When Cd$_{4}$SeTe$_{3}$ (#156) is calculated with r²SCAN, the volume is 34 Å³/atom. When MgZnC (#129) (3/3 SL) is calculated with TM, the volume is 12 Å³/atom. We ran r²SCAN on TiPtSi (#62) and found that its volume is 15 Å³/atom. When ZrTiIr$_{6}$ (#225) (1/1 SL) is calculated with MACE-MPA-0 (machine-learned potential), the volume is 15 Å³/atom. When MnP-type platinum monosilicide is calculated with MACE-MPA-0 (machine-learned potential), the volume is 15 Å³/atom. Measurements on it find a volume of 14.95 Å³/atom (diffraction). We ran r²SCAN on MoNi3 (P63/mmc) and found that its volume is 12 Å³/atom. In the lab, MoNi3 (Pmmn) shows a volume of 11.90 Å³/atom (diffraction). We ran r²SCAN on Ni$_{2}$ZrTi (#6) (1/1 SL) and found that its volume is 15 Å³/atom. When chalcopyrite magnesium silicon arsenide is calculated with HSE, the volume is 23 Å³/atom. When Ta$_{2}$Zr$_{2}$In$_{2}$AlGa (#99) (2/2 SL) is calculated with r²SCAN, the volume is 19 Å³/atom. We ran EAM (force field) on AuCu$_{2}$ (#63) and found that its volume is 14 Å³/atom. We ran GGA-PBEsol on Sr$_{2}$AgHgBi$_{2}$ (#156) (1/1 SL) and found that its volume is 30 Å³/atom. When MgSnSbAs (#9) is calculated with r²SCAN, the volume is 31 Å³/atom.